First-principles data

ScBiO<sub>3</sub> (R3c) / PBE / atomic volume: 14 Å³/atom; vs measured: ScBiO3 (C2): volume 13.73 Å³/atom (diffraction)
manganese(II) metaphosphate (MnP<sub>2</sub>O<sub>6</sub>) (P-31m) / PBEsol / atomic volume: 9 Å³/atom; vs measured: MnP2O6 (C2/c): volume 12.59 Å³/atom (diffraction)
BaCaTi<sub>2</sub>O<sub>6</sub> (P4/mmm) / r2SCAN / atomic volume: 12 Å³/atom
Au4Ga2Sn4BiSb (P-42m) / PET-OMat-S (machine-learned potential) / atomic volume: 25 Å³/atom
Ta3WMo2 (Amm2) / EAM (force field) / atomic volume: 17 Å³/atom
Co<sub>2</sub>Ni<sub>2</sub>CuPd<sub>3</sub> (Pmm2) / EAM (force field) / atomic volume: 13 Å³/atom
FeNiB (Fmmm) / r2SCAN / atomic volume: 9 Å³/atom
CuAu-ordered Ga<sub>2</sub>PAs / PBE / atomic volume: 22 Å³/atom
Sn<sub>5</sub>SiGe<sub>6</sub> (P31m) / PET-OMat-S (machine-learned potential) / atomic volume: 28 Å³/atom
La4AlGa3O12 (R-3) / PBEsol / atomic volume: 11 Å³/atom
ZrTe2 (C2/m) / MACE-MPA-0 (machine-learned potential) / atomic volume: 33 Å³/atom
hafnium nitride (HfN) (I4/mmm) / SevenNet-l3i5 (machine-learned potential) / atomic volume: 12 Å³/atom; vs measured: HfN (Fm-3m): volume 11.53 Å³/atom (diffraction)
Sn2S3Se (Cm) / MACE-MPA-0+D3(BJ) (machine-learned potential) / atomic volume: 23 Å³/atom
InGaC3N6 (R3c) / PBEsol / atomic volume: 13 Å³/atom
Cd<sub>2</sub>PbHg<sub>3</sub>S<sub>3</sub>Se<sub>3</sub> (P31m) / PET-OMat-S (machine-learned potential) / atomic volume: 30 Å³/atom
NbW4 (I4/mmm) / MACE-MPA-0 (machine-learned potential) / atomic volume: 16 Å³/atom
Ba<sub>2</sub>SrSn<sub>3</sub>O<sub>9</sub> (P-3m1) / rigid-ion Morse (force field) / atomic volume: 14 Å³/atom
LaFe<sub>2</sub>Si<sub>2</sub> (I4/mmm) / SevenNet-0 (machine-learned potential) / atomic volume: 16 Å³/atom
zirconia (ZrO<sub>2</sub>) (P4<sub>2</sub>/nmc) / optB88-vdW / atomic volume: 12 Å³/atom; vs measured: volume 11.13 Å³/atom (diffraction)
Hg4Te3Se (P-43m) / SevenNet-l3i5 (machine-learned potential) / atomic volume: 35 Å³/atom
CuSnO<sub>2</sub> (P4mm) / rev-vdW-DF2 / atomic volume: 16 Å³/atom
platinum tetrafluoride (PtF<sub>4</sub>) (Fdd2) / PBEsol / atomic volume: 13 Å³/atom; vs measured: volume 12.71 Å³/atom (293 K, diffraction)
ScIn<sub>3</sub>O<sub>6</sub> (R3) / MACE-MPA-0 (machine-learned potential) / atomic volume: 13 Å³/atom
monoclinic HfO2 (P21/c) / PBEsol / atomic volume: 11 Å³/atom; vs measured: volume 11.53 Å³/atom (diffraction)